DFT results

CdCu2I4 (space group I-42m) was studied in r2SCAN, where its bulk modulus B equals 21 GPa.
Measurements on Sn3O4 (P21/c) find a band gap of 2.61 eV (nanostructure, diffuse reflectance). Within HSE06, Sn3O4 (tritin tetroxide) (space group P2_1/c, monoclinic) is found to have a computed energy gap of 2.79 eV.
MnOsSe2 (space group P-4m2) was studied in rev-vdW-DF2, where its magnetic moment per atom equals 0.52 μ_B/atom.
Experimentally, Bi2BaO6 (P-31m) has an optical gap of 2.6 eV (diffuse reflectance). Bi2BaO6 (space group C2/c, monoclinic) was studied in r2SCAN0, where its computed smallest valence-to-conduction band gap at the same k-point equals 3.385 eV.
In experiments on unstrained Sn (I41/amd), the volume is 27.05 Å³/atom (diffraction). Sn (space group Cmcm) (+1.5% biaxial strain in the (001) plane) was studied in r2SCAN+D3(BJ), where its mean atomic volume equals 38.4 Å³/atom.
Within HSE06, ordered Sn0.5625Si0.4375 (space group P3m1, trigonal) (at a pressure of 6 GPa) is found to have a computed energy gap of 0.00 eV.
AlFe4U (space group F-43m, cubic) was studied in PBEsol (remark: doubtful), where its density of electronic states g(E) within roughly 0.2 eV on either side of the Fermi level equals 1.737 states/eV per atom, its degree of spin polarisation around EF equals -57.19 % and its largest atomic spin magnetic moment equals 1.397 μ_B.
Within r2SCAN, Nb3C (space group Cmcm, orthorhombic) is found to have a mean atomic volume of 14.5 Å³/atom.
Within LDA, Cu2K4AsSb (space group Amm2, orthorhombic) (ε = -3% along [100], all other strain components zero) is found to have a harmonic average of the effective mass of holes over crystal directions of 1.491 m₀.
Within PET-OMAD-S (machine-learned potential), Hg3MgSTe3 (space group Pmm2, orthorhombic) is found to have a lowest ω_opt(Γ) (< 0 if imaginary) of 11.16 cm⁻¹.
A sheet of NbSe2Cl2 was studied in PBEsol, where its effective mass of electrons equals 1.57 m₀.
C10H12P2 (space group P-1) was studied in B1WC, where its computed energy gap equals 3.57 eV.
LiSb3O4Br2 (space group Amm2, orthorhombic) was studied in PBEsol, where its ε(0) equals 37.9.
Within LAK, alpha′-Ag3In (space group Pm-3m) is found to have a density of electronic states g(E) within roughly 0.2 eV on either side of the Fermi level of 0.283 states/eV per atom and a Fermi-surface average of vF of 13.12 10⁵ m/s.
Within LDA, MoV2TaO6 (space group R3, rhombohedral) is found to have a computed energy gap of 0.00 eV.
arsenopyrite-type iridium pernitride (ε_[010] = +0.5%, uniaxial) was studied in HSE06, where its computed smallest valence-to-conduction band gap at the same k-point equals 1.787 eV, its harmonic average of the effective mass of holes over crystal directions equals 0.380 m₀, its energy relative to the unstrained structure equals 0.570 meV per atom and its uniaxial stress (+ tensile, − compressive) equals 4.348 GPa.